Simulation summary

compound	space group	case	theory	remark	result	measured
rhombohedral Ta<sub>2</sub>LiNaO<sub>6</sub>	R3	-	GGA-PBEsol	doubtful	hole eff. mass (directional harmonic avg.) 2.633 m_0	-
indium antimonide (InSb)	-	under biaxial strain of +3% in the (001) plane	r²SCAN	-	mass density 5.426 g/cm^3; mean distance to the closest neighbouring atom 2.867 Å; minimum first-shell coordination distance d<sub>min</sub> of Sb 2.867 Å; longest Sb–neighbour distance in the first coordination sphere 2.867 Å; lattice strain perpendicular to the (001) planes -3.239 %	unstrained InSb (F-43m): density = 5.77 g/cm³ (300 K)
CoFe3	P4/mmm	-	LDA	-	magnetic moment per atom 2.3 μB/atom	Fe0.75Co0.25 (alloy, Im-3m): saturation moment per atom = 2.45 μB (magnetization)
GaAlN2	Pmc21	-	PET-OMat-S (machine-learned potential)	without LO-TO splitting	top zone-centre optical mode 701 1/cm	-
trigonal ordered InSe<sub>0.75</sub>S<sub>0.25</sub>	P3m1	-	r²SCAN+rVV10	-	formation energy per atom -0.7 eV atom⁻¹	-
W2S3Se	Pmm2	+2% uniaxial strain along [001], other dimensions held	GFN1-xTB (tight binding)	without LO-TO splitting	top zone-centre optical mode 437 1/cm	-
trigonal Mg<sub>2</sub>Sb<sub>2</sub>Te<sub>5</sub>	P-3m1	-	PBE+D3(BJ)	-	volume 29 Å³/atom	-
B20 cobalt monosilicide	-	under biaxial strain of +0.5% in the (111) plane	PET-MAD-S 1.6 (machine-learned potential)	-	E<sub>strain</sub> 0.728 meV/atom; average in-plane normal stress (+ tensile, − compressive) 2.139 GPa	-
orthorhombic B<sub>2</sub>NP	Pmm2	-	GFN1-xTB (tight binding)	-	CBM effective mass 0.55 m_0	-
gallium selenide (GaSe)	-	2D form	LDA	-	CBM effective mass 0.15 m_0	-
orthorhombic Co<sub>2</sub>MnB	Pnma	-	MACE-MPA-0 (machine-learned potential)	-	formation energy per atom -0.2 eV atom⁻¹	-
hcp yttrium	P6<sub>3</sub>/mmc	-	PET-OMat-S (machine-learned potential)	without LO-TO splitting	top zone-centre optical mode 141 1/cm	-
B2 NiMn	Pm-3m	-	WC	-	magnetic moment per atom 2.2 μB/atom	-
trigonal Sc<sub>2</sub>YN<sub>3</sub>	P-3m1	-	PET-OMat-S+D3(BJ) (machine-learned potential)	-	polycrystalline shear modulus in the Voigt-Reuss-Hill approximation 143.2 GPa; E<sub>VRH</sub> 341.8 GPa; elastic modulus C<sub>11</sub> 371.8 GPa; elastic modulus C<sub>12</sub> 93.85 GPa; elastic modulus C<sub>13</sub> 88.72 GPa; elastic modulus C<sub>33</sub> 387.0 GPa	-
monoclinic ordered InSe<sub>0.5</sub>S<sub>0.5</sub>	Pm	-	PET-OMat-S+D3(BJ) (machine-learned potential)	-	volume 28 Å³/atom	-
monoclinic Mo<sub>4</sub>S<sub>3</sub>Se<sub>3</sub>Te<sub>2</sub>	Pm	-	PBE+D3(BJ)	doubtful	CBM effective mass 0.54 m_0	-